When fluorite-type CoSi2 (No. 225) is calculated with GFN1-xTB (tight binding), the V/N is 13.7 Å³/atom. Measurements on it find a volume of 12.87 Å³/atom (diffraction). When In6TeO12 (R-3) is calculated with DFT (PBEsol), the heat of formation is -1.51 eV atom⁻¹. When CsKAgSbCl6 (No. 129) is calculated with PET-MAD-S 1.6 (machine-learned potential), the heat of formation is -1.48 eV atom⁻¹. When Fe3P2O10 (C2/m) (-1% uniaxial strain along [100]) is calculated with MACE-MPA-0 (machine-learned potential), the elastic strain energy is 0.493 meV/atom and the σ_uniaxial (tensile > 0) is -1.330 GPa. We ran DFT (r2SCAN) on LiAl (No. 227) (using the LiIn cell parameters) and found that its min. optical phonon freq. at Γ (imag. as negative) is 188.1 cm⁻¹. When LiInO2 (No. 141) ((001) in-plane biaxial strain of -3%) is calculated with HSE06@PBE, the calculated E_g is 3.22 eV. Experiment gives unstrained LiInO2 (tetragonal, I41/amd) a band gap of 4.0 eV (powder, UV-vis diffuse reflectance). When Pd2BiSb (P-6m2) is calculated with vdW-DF-cx, the density of states at the Fermi energy is 0.470 states/eV per atom and the average Fermi velocity is 8.444 10⁵ m/s. We ran DFT (r2SCAN) on WTe2 (Pa-3) and found that its density of states within about 0.4 eV of the Fermi energy is 1.306 states/eV per atom. When CrMoN2 (R-3m) (on the lattice of TiMoN2) is calculated with DFT (PBE), the density of states within about 0.2 eV of the Fermi energy is 0.551 states/eV per atom, the average Fermi velocity is 3.924 10⁵ m/s, the spin polarization near the Fermi level is 35.06 % and the maximum site-projected spin moment is 2.822 μ_B. We ran DFT (r2SCAN) on Cr3RuAs4 (P2/m) (remark: doubtful: it includes the strain energy of another functional's geometry) and found that its heat of formation is -0.31 eV atom⁻¹. We ran CHGNet 0.3.0 (machine-learned potential) on ScGaO3 (No. 161) (pressurized to 2.5 GPa) and found that its V/N is 10.8 Å³/atom. When rhombohedral LaOF (R-3m) is calculated with DFT (PBEsol), the low-frequency dielectric constant is 14.3. We ran DFT (PBEsol) on MoZr5N6 (No. 187) and found that its density of states within about 0.4 eV of the Fermi energy is 0.413 states/eV per atom. We ran DFT (r2SCAN) on PtZnSeTe (No. 123) and found that its unit-cell parameter a is 3.865 Å, its unit cell dimension c is 5.446 Å, its mass per unit volume is 9.534 g/cm³, its average nearest-neighbor distance ⟨d_NN⟩ is 2.723 Å, its minimum distance from Zn to its nearest neighbors is 2.723 Å and its maximum first-shell bond length around zinc is 2.733 Å. We ran DFT (PBEsol) on SbFeS3 (R3c) (remark: doubtful) and found that its maximum site-projected spin moment is 0.396 μ_B. We ran DFT (PBEsol) on ordered GaAs0.5Sb0.5 (No. 156) (using the In2AsSb cell parameters) (remark: without LO-TO splitting) and found that its highest Γ-point phonon frequency is 189 cm⁻¹. When β-NaFeO2-type LiInSe2 is calculated with DFT (LDA), the CBM effective mass is 0.21 m0. When MnPS3 (No. 12) ((001) in-plane biaxial strain of -3%) is calculated with DFT (LDA), the calculated E_g is 0.68 eV. Experimentally, unstrained MnPS3 (monoclinic, C2/m) has a band gap of 3.0 eV. We ran SevenNet-l3i5 (machine-learned potential) on Fe2PtPd3Ni2 (No. 25) ((001) in-plane biaxial strain of -0.8%) and found that its V/N is 13.5 Å³/atom. We ran DFT (PBE) on SnPb5Si2 (No. 156) and found that its unit-cell parameter a is 4.657 Å, its unit cell dimension c is 15.50 Å, its mass per unit volume is 6.905 g/cm³, its average nearest-neighbor distance ⟨d_NN⟩ is 2.756 Å, its minimum distance from Pb to its nearest neighbors is 2.809 Å and its maximum first-shell bond length around lead is 3.082 Å. We ran DFT (PBE) on Sr3Co8Tl2Sn (Pnnm) and found that its net magnetic moment μ is 0.80 μB per atom. We ran PBE+D3(BJ) on Bi5SbTe6 (No. 156) ((0001) in-plane biaxial strain of -1.5%) and found that its perpendicular strain ε_⊥ along the (0001) normal is 1.688 %. When Sc4Te2Se (No. 166) ((0001) in-plane biaxial strain of -1%) is calculated with DFT (PBEsol), the density of states within about 0.2 eV of the Fermi energy is 0.978 states/eV per atom, the elastic strain energy is 1.358 meV/atom and the mean in-plane normal stress in the tension-positive convention is -0.954 GPa. When Cd2ZnTe3 (No. 156) ((0001) in-plane biaxial strain of -2.4%) is calculated with bond-order (force field), the elastic strain energy is 8.422 meV/atom and the mean in-plane normal stress in the tension-positive convention is -1.731 GPa.